First-principles data

Crystal  Symmetry  System  experiment  Functional  Remark  Result
SnGeBi4Te8  C2/m  -  -  DFT (PBE)  -  formation enthalpy -0.04 eV/atom
La2AlLuO6  Pm  -  -  SevenNet-0 (machine-learned potential)  -  compression modulus 60 GPa
Ba2SbNbO6  Pmm2  -  -  rev-vdW-DF2  -  density 6.404 g/cc; average nearest-neighbor distance 2.209 angstrom; unit-cell parameter a 4.225 angstrom; unit-cell edge length b 8.463 angstrom; c lattice constant 4.245 angstrom; mean Ba-site bond distance (CN = 6) 2.960 angstrom
SnSSe  P6_3mc  -  -  PBE+D3(BJ)  -  density 5.559 g/cc; average nearest-neighbor distance 2.709 angstrom; unit-cell parameter a 3.719 angstrom; c lattice constant 11.46 angstrom; mean Sn-site bond distance (CN = 6) 2.723 angstrom
4H-SiC  -  P = 2.5 GPa  SiC (3C, F-43m) at ambient pressure: smallest direct gap = 6.0 eV (298 K)  GFN1-xTB (tight binding)  -  theoretical smallest valence-to-conduction band gap at the same k-point 3.122 eV
TlSbO3  R-3  -  a = 5.315, c = 21.514 Å (powder, X-ray diffraction)  DFT (PBE)  doubtful  c lattice constant 24.83 angstrom
In2CdMnCl6  R3  -  -  MACE-MPA-0 (machine-learned potential)  doubtful: it relaxed to a cell whose proportions differ from the given one's by over 8%  stiffness matrix element C11 22.24 GPa; stiffness matrix element C12 10.11 GPa; stiffness matrix element C13 6.78 GPa; stiffness matrix element C33 17.36 GPa; stiffness matrix element C44 -0.74 GPa
CrF2  P2_1/c  under uniaxial strain of +1.5% in the [100] direction  CrF2 (P21/c): a = 3.505 Å (diffraction cell quoted from ICSD 31827, on the paper's own axes); unstrained CrF2 (P21/c): density = 3.79 g/cm³ (298 K)  DFT (r2SCAN)  -  unit-cell parameter a 3.598 angstrom; unit-cell edge length b 4.656 angstrom; c lattice constant 5.529 angstrom; density 3.830 g/cc; average nearest-neighbor distance 1.979 angstrom; shortest F nearest-neighbour distance 1.979 angstrom
α-quartz SiO2  -  ε_biax = +2% in the (0001) plane  -  BKS (force field)  -  strain energy 2.884 meV/atom; direction-averaged in-plane stress σip (positive for tension) 1.762 GPa
GeSi5N8  Pm  under uniaxial strain of +3% in the [010] direction  -  DFT (PBE)  without LO-TO splitting  highest-frequency Γ mode without LO–TO splitting 997 cm⁻¹
Be4AgZn  F-43m  -  -  r²SCAN+D3(BJ)  -  DOS near EF (about ±0.2 eV) 0.143 states/eV per atom
PdIn3  P6_3/mmc  -  -  SevenNet-0 (machine-learned potential)  doubtful: it relaxed to a cell whose proportions differ from the given one's by over 8%  average volume per atom 25.5 Å³ per atom
tetragonal MgF2  -  ε_biax = +1% in the (001) plane  unstrained MgF2 (tetragonal, P42/mnm): static permittivity = 5.165 (at 32.9 GHz)  DFT (PBEsol)  -  static εr 5.3
Hf2TiS6  P-3m1  ε_biax = +1.6% in the (0001) plane  -  hybrid DFT (HSE06)  -  theoretical smallest valence-to-conduction band gap at the same k-point 1.085 eV
WMo2VSeO7  Cm  -  -  DFT-LDA  doubtful: it includes the strain energy of another functional's geometry  formation enthalpy -2.11 eV/atom
CdSnO2  Pmm2  -  -  PBE+D3(BJ)  -  unit-cell parameter a 5.633 angstrom; unit-cell edge length b 5.691 angstrom; c lattice constant 8.251 angstrom; density 6.607 g/cc; average nearest-neighbor distance 2.209 angstrom
In2AlN3  Immm  -  -  HSEsol  -  theoretical energy band gap 1.99 eV
In3PAs2  P3m1  -  In3PAs2 (alloy, F-43m): band gap = 0.7 eV (0 K, transmission edge and photoluminescence)  PBE0  -  theoretical smallest valence-to-conduction band gap at the same k-point 1.075 eV
Ag6SnSb  Pmm2  ε_biax = +3% in the (001) plane  -  DFT (PBE)  -  average volume per atom 20.5 Å³ per atom
Mo2SSe3  Pmn2_1  ε_biax = -1.6% in the (001) plane  -  hybrid DFT (HSE06)  -  theoretical energy band gap 1.42 eV
hcp Fe  P63/mmc  +3% uniaxial strain along [11-20], other dimensions held  -  DFT (PBE)  doubtful  DOS near EF (about ±0.2 eV) 1.329 states/eV per atom; mean carrier speed at the Fermi energy 3.448 10⁵ m/s; strain energy 13.93 meV/atom; σ_uniaxial (tensile > 0) 14.19 GPa
SnGePCl  -  nanosheet, biaxial in-plane strain ε = +1.5%  -  DFT (PBEsol)  -  average nearest-neighbor distance 2.500 angstrom; out-of-plane distance between the outermost atoms 8.214 angstrom; shortest Ge nearest-neighbour distance 2.433 angstrom; largest Ge–ligand distance in the first coordination shell 2.547 angstrom
PtCu  Cmmm  at 12 GPa  -  DFT (r2SCAN)  -  DOS near EF (about ±0.2 eV) 0.391 states/eV per atom; mean carrier speed at the Fermi energy 8.346 10⁵ m/s; enthalpy relative to the CsCl-type phase 37.42 meV/atom
CsCl-type ZrRu  -  ε_biax = +1.2% in the (001) plane  -  DFT-LDA  without LO-TO splitting  highest-frequency Γ mode without LO–TO splitting 187 cm⁻¹
Pt2Pd2GeSi  Pmmm  -  -  DFT-LDA  doubtful: it includes the strain energy of another functional's geometry  formation enthalpy -0.52 eV/atom
VMoSe3S  P3m1  cell parameters taken from WMoSe3S  -  optB86b-vdW  -  total magnetic moment per atom 0.14 μB per atom
Nb4BPS2  P-3m1  -  -  DFT (r2SCAN)  -  DOS near EF (about ±0.2 eV) 0.491 states/eV per atom
CoPd  R-3m  ε_biax = +1.5% in the (10-10) plane  -  MACE-MPA-0 (machine-learned potential)  -  average volume per atom 13.7 Å³ per atom
CTi2O6  C2  -  -  MACE-MPA-0+D3(BJ) (machine-learned potential)  -  formation enthalpy -2.44 eV/atom
Ti2ZrNbGe2Si6  C222  ε_biax = -0.8% in the (010) plane  -  DFT (r2SCAN)  -  average volume per atom 15.0 Å³ per atom
W2Se3S  -  sheet  -  GFN1-xTB (tight binding)  -  mean in-plane stiffness (2D Young's modulus) 108.6 N/m
Mn2ZnTe3  P-3m1  -  -  DFT (r2SCAN)  -  total magnetic moment per atom 1.51 μB per atom